Simulation summary

As measured, Te (trigonal) has a band gap of 0.33 eV (300 K, direct). As measured, Te (trigonal, P3121) has a band gap of 0.32 eV (quoted from earlier literature).
Task: estimate the r²SCAN+rVV10 result for Te (space group P63mc).
Answer: calculated smallest direct band-gap energy E_g,dir 0.25 eV and bandgap calculated with spin–orbit coupling (SOC) 0.17 eV

Q: What does r²SCAN+U give for Sr6YFe(BO3)6 (space group R-3)?
A: The calculated smallest direct band-gap energy E_g,dir is 2.87 eV.

Q: What does r2SCAN meta-GGA give for Ba2Cu2FeF12 (space group P-1)?
A: The calculated smallest direct band-gap energy E_g,dir is 0.12 eV.

Q: What does r²SCAN+rVV10 give for ZnSbO2Cl (space group P21/m)?
A: The calculated smallest direct band-gap energy E_g,dir is 3.53 eV and the bandgap calculated with spin–orbit coupling (SOC) is 3.13 eV.

Q: What does r2SCAN meta-GGA give for La2Zr2O7 (space group Cmc21)?
A: The calculated smallest direct band-gap energy E_g,dir is 4.26 eV.

Q: What does r2SCAN meta-GGA give for AgPtF5 (space group C2/c)?
A: The calculated smallest direct band-gap energy E_g,dir is 0.53 eV and the bandgap calculated with spin–orbit coupling (SOC) is 0.53 eV.

Q: What does r²SCAN+rVV10 give for YAuTe2 (space group R3m)?
A: The calculated smallest direct band-gap energy E_g,dir is 0.79 eV and the bandgap calculated with spin–orbit coupling (SOC) is 0.45 eV.

Q: What does r²SCAN+rVV10 give for Ba5P4 (space group Cmce)?
A: The calculated smallest direct band-gap energy E_g,dir is 1.31 eV.

Q: What does r2SCAN meta-GGA give for Gd2CuO4 (space group Cmce)?
A: The calculated smallest direct band-gap energy E_g,dir is 1.12 eV.

Task: estimate the r²SCAN+U+rVV10 result for CaCo4(TeO3)4Cl2 (space group C2/c).
Answer: calculated smallest direct band-gap energy E_g,dir 3.24 eV and bandgap calculated with spin–orbit coupling (SOC) 3.07 eV

Q: What does r²SCAN+rVV10 give for Pb2MgI6 (space group C2/m)?
A: The calculated smallest direct band-gap energy E_g,dir is 3.01 eV and the bandgap calculated with spin–orbit coupling (SOC) is 2.04 eV.

Task: estimate the r²SCAN+rVV10 result for La2SiBr2 (space group P-3m1).
Answer: calculated smallest direct band-gap energy E_g,dir 0.52 eV